| crystal | symmetry | case | method | V/N [Å^3/atom] | expt. |
|---|---|---|---|---|---|
| ordered LaSn₀.₂₅Ge₀.₇₅ | #8 | under biaxial strain of -1% in the (010) plane | HSE06 | 27.8 | - |
| ordered YSb₀.₇₅As₀.₂₅ | #221 | - | vdW-DF-C09 | 27.6 | - |
| cubic ZrBaO₃ | - | - | SevenNet-l3i5 (machine-learned potential) | 15.4 | volume = 14.73 Å³/atom (diffraction) |
| Ga₅InP₆ | #146 | - | PBEsol | 20.9 | - |
| LiNaSe | #129 | - | SCAN | 19.9 | - |
| Ga₂ZnAuBa | #119 | - | rMS-RPBEl | 22.7 | - |
| ordered In₀.₂₅Ga₀.₇₅Sb | #115 | - | PBEsol+D3(BJ) | 29.0 | - |
| Na2LiRhH6 | P-3m1 | -1.6% biaxial strain in the (0001) plane | PET-MAD-S 1.6 (machine-learned potential) | 11.1 | - |
| Mg2HfTiN4 | P2/m | +1% uniaxial strain along [001] | PBEsol | 10.5 | - |
| Mg₃N₂ | #167 | - | PBEsol | 12.0 | - |
| TiGaSi | Cmcm | -1.2% biaxial strain in the (001) plane | LDA | 14.1 | - |
| Al₄NbTi₃ | #6 | - | HSE06 | 16.1 | - |
| CsBe4P3 | P4/mmm | +2% uniaxial strain along [100] | MACE-MPA-0 (machine-learned potential) | 17.2 | - |
| Al₂RuNi | #119 | - | HSE06 | 12.8 | - |
| ordered Cs₀.₅K₀.₅H | #160 | - | SCAN | 26.5 | - |
| Ti₂Ba₃S₆ | #139 | under biaxial strain of -1% in the (001) plane | MACE-MPA-0 (machine-learned potential) | 25.7 | - |
| ordered In₀.₇₅Ga₀.₂₅Bi | #121 | - | r2SCAN | 36.8 | - |
| HP-Bi₂O₃ | - | under biaxial strain of -1.6% in the (0001) plane | r2SCAN | 15.6 | unstrained Bi2O3 (P-421c): volume = 16.91 Å³/atom (diffraction) |
| Al₄AgNiIr₂ | #65 | - | r2SCAN+rVV10 | 13.6 | - |
| purple plague (Al₂Au) | #225 | under biaxial strain of -1.2% in the (001) plane | HSE06 | 18.0 | unstrained Al2Au (Fm-3m): volume = 18.00 Å³/atom (diffraction) |
| GaCuIrTi | #216 | - | MACE-MPA-0 (machine-learned potential) | 14.3 | - |
| Na₄H₄TeS₃ | #8 | - | PBEsol | 17.6 | - |
| Co₂Ca₂BSi | #71 | under biaxial strain of -3% in the (100) plane | PET-OMAD-S (machine-learned potential) | 16.8 | - |
| Ag₂CuZr | #119 | - | r2SCAN+SOC | 17.0 | - |